Computed values

* Zr2Nb2Ta4SiGe3 in I4mm, No. 107, under uniaxial strain of -0.8% in the [001] direction: r²SCAN unit-cell parameter a 5.380 Å, unit-cell edge length c 14.67 Å, crystallographic density D_x 10.46 g/cm^3, mean nearest-neighbour (NN) spacing 2.707 Å, shortest Ge–neighbor distance in the first coordination shell 2.696 Å, distance from Ge to its farthest first-shell neighbor 2.783 Å
* potassium bismuth titanium oxide KBiTi2O6 in R3, No. 146: HSE unit-cell parameter a 5.538 Å, unit-cell edge length c 13.92 Å, crystallographic density D_x 5.927 g/cm^3, mean nearest-neighbour (NN) spacing 1.978 Å [experiment: K0.5Bi0.5TiO3 (alloy, tetragonal, P4mm): density = 5.77 g/cm³ (ceramic, 298 K, X-ray density, powder XRD Rietveld)]
* TaRu3O8 in R-3: r²SCAN unit-cell parameter a 6.909 Å, unit-cell edge length c 8.541 Å, crystallographic density D_x 8.636 g/cm^3, mean nearest-neighbour (NN) spacing 2.002 Å
* Sn2PtS3Se3 in P3m1, at 3 GPa: HSE06+D3 unit-cell parameter a 3.662 Å, unit-cell edge length c 16.39 Å, crystallographic density D_x 6.678 g/cm^3, mean nearest-neighbour (NN) spacing 2.533 Å, shortest Pt–neighbor distance in the first coordination shell 2.406 Å, distance from Pt to its farthest first-shell neighbor 2.468 Å
* C5H4Br2OS2 in C2/c, No. 15, P = 1 GPa: r²SCAN+D3(BJ) unit-cell parameter a 14.60 Å, b 7.772 Å, unit-cell edge length c 7.103 Å, crystallographic density D_x 2.597 g/cm^3, mean nearest-neighbour (NN) spacing 1.363 Å, shortest S–neighbor distance in the first coordination shell 1.734 Å [experiment: C5H4Br2OS2 (C2/c): a = 14.903, b = 7.88, c = 7.401 Å (single crystal, 100 K, single-crystal diffraction, on the paper's own axes)]
* orpiment (As2S3) in P21/c: r²SCAN+D3(BJ) unit-cell parameter a 4.280 Å, b 9.608 Å, unit-cell edge length c 12.17 Å, crystallographic density D_x 3.475 g/cm^3, mean nearest-neighbour (NN) spacing 2.265 Å, lattice angle β of the conventional cell 110.1 ° [experiment: a = 4.22, b = 9.57, c = 11.46 Å (monoclinic layered orpiment, powder XRD, on the paper's own axes), density = 3.48 g/cm³ (orpiment)]
* weberite-type Gd3NbO7 in C2221, No. 20: GGA-PBEsol unit-cell parameter a 7.548 Å, b 10.55 Å, unit-cell edge length c 7.478 Å, crystallographic density D_x 7.546 g/cm^3, mean nearest-neighbour (NN) spacing 2.102 Å
* C6H2B2Cl2O4 in P-1, at 2 GPa: HSE06+D3 unit-cell parameter a 4.235 Å, b 6.597 Å, unit-cell edge length c 7.277 Å, crystallographic density D_x 2.039 g/cm^3, mean nearest-neighbour (NN) spacing 1.342 Å, shortest C–neighbor distance in the first coordination shell 1.076 Å [experiment: C6H2B2Cl2O4 (P-1): a = 4.411, b = 6.761, c = 7.515 Å (100 K, diffraction, on the paper's own axes)]
* scandium indium aluminum nitride Sc3InAl2N6 in Amm2, No. 38, under uniaxial strain of +2.4% in the [010] direction: HSE unit-cell parameter a 4.402 Å, b 4.547 Å, unit-cell edge length c 12.91 Å, crystallographic density D_x 4.983 g/cm^3, mean nearest-neighbour (NN) spacing 2.072 Å, shortest N–neighbor distance in the first coordination shell 1.988 Å
* Ru-Pt-Ag compound RuPt6Ag3 in P3m1, No. 156: r²SCAN unit-cell parameter a 2.763 Å, unit-cell edge length c 23.58 Å, crystallographic density D_x 16.99 g/cm^3, mean nearest-neighbour (NN) spacing 2.743 Å
* Au2ZnSiSe4 in Pmn21, -1% uniaxial strain along [001]: r²SCAN unit-cell parameter a 7.818 Å, b 7.476 Å, unit-cell edge length c 6.667 Å, crystallographic density D_x 6.846 g/cm^3, mean nearest-neighbour (NN) spacing 2.360 Å, shortest Zn–neighbor distance in the first coordination shell 2.432 Å
* C4H11NO2 in P21/c, No. 14: r²SCAN+D3(BJ) (remark: doubtful: two programs disagree under rVV10) unit-cell parameter a 5.959 Å, b 10.58 Å [experiment: a = 6.086 Å (single crystal, 200 K, single-crystal X-ray diffraction, on the paper's own axes)]